{"formula": "baddeleyite-type titanium(IV) oxide", "xc": "PBEsol", "volume [Å³/atom]": 9.5, "measured": "volume 8.68 Å³/atom (diffraction)"}
{"formula": "β-iron monoselenide", "sg": "P4/nmm", "xc": "rVV10", "remark": "doubtful: the cells may be in different spin or electronic states, so their differences needn't come from the stated change", "elastic constant C44 [GPa]": 10.80}
{"formula": "W6Ti", "sg": "Fmmm", "case": "(001)-plane biaxial strain: -1.2%", "xc": "EAM (force field)", "volume [Å³/atom]": 15.8}
{"formula": "CO2 (carbon dioxide)", "sg": "Ima2", "case": "(010)-plane biaxial strain: -2%", "xc": "PBEsol", "energy relative to the unstrained cell [meV/atom]": 7.746, "mean in-plane stress, positive in tension [GPa]": -6.461}
{"formula": "SnHfSi2O8", "sg": "I-4", "xc": "HSE06@PBE", "theoretical smallest direct gap [eV]": 4.861}
{"formula": "beta-gallium monosulfide", "case": "uniaxially strained by -0.75% along [1-100]", "xc": "PET-OMAD-S+D3(BJ) (machine-learned potential)", "volume [Å³/atom]": 20.2, "measured": "unstrained GaS (P63/mmc): volume 21.57 Å³/atom (diffraction)"}
{"formula": "TaTiBa2O6", "sg": "P4/mmm", "case": "with the lattice vectors of Ba2HfTaO6", "xc": "LAK", "density of states within about 0.2 eV of the Fermi level [states/eV per atom]": 0.198, "spin polarisation near the Fermi level [%]": 70.00, "largest spin moment on one atom [μB]": 0.648}
{"formula": "chalcopyrite zinc germanium diarsenide", "xc": "HSE06", "theoretical band gap [eV]": 0.84, "measured": "band gap 1.15 eV (chalcopyrite, 300 K)"}
{"formula": "Li2SrGeS4", "sg": "I-42m", "case": "-0.8% biaxial strain in the (001) plane", "xc": "PET-MAD-S 1.6 (machine-learned potential)", "energy relative to the unstrained cell [meV/atom]": 0.690, "mean in-plane stress, positive in tension [GPa]": -0.661}
{"formula": "Ti2ZnP2Cl2", "sg": "Cm", "xc": "PBEsol", "density of states within about 0.2 eV of the Fermi level [states/eV per atom]": 0.568}
{"formula": "Cu2CaO2", "sg": "I41/amd", "case": "uniaxially strained by +0.8% along [110]", "xc": "PBE", "energy relative to the unstrained cell [meV/atom]": -0.027}
{"formula": "HfGe3O8", "sg": "Cmmm", "xc": "PBEsol", "lowest optical phonon at the zone centre (negative if imaginary) [cm⁻¹]": 81.62, "mean electronic relative permittivity": 4.614, "long-wavelength refractive index (mean over directions)": 2.148}
{"formula": "WS3 (tungsten(VI) sulfide)", "sg": "P6/mmm", "xc": "r2SCAN", "density of states within about 0.4 eV of the Fermi level [states/eV per atom]": 0.504}
{"formula": "InGa2N3", "sg": "I-4m2", "xc": "PBE", "volume [Å³/atom]": 13.3}
{"formula": "W3NbS3Se5", "sg": "Pm", "case": "(001)-plane biaxial strain: +2.4%", "xc": "r²SCAN+rVV10", "density of states within about 0.4 eV of the Fermi level [states/eV per atom]": 0.222}
{"formula": "Ni (nickel)", "sg": "Fm-3m", "case": "uniaxially strained by +1.6% along [001]", "xc": "PBE", "density of states within about 0.2 eV of the Fermi level [states/eV per atom]": 1.557, "mean Fermi velocity [10⁵ m/s]": 2.993, "spin polarisation near the Fermi level [%]": -78.50, "largest spin moment on one atom [μB]": 0.641, "measured": "unstrained Ni (Fm-3m): ordered moment 0.62 μB (for Ni, neutron scattering)"}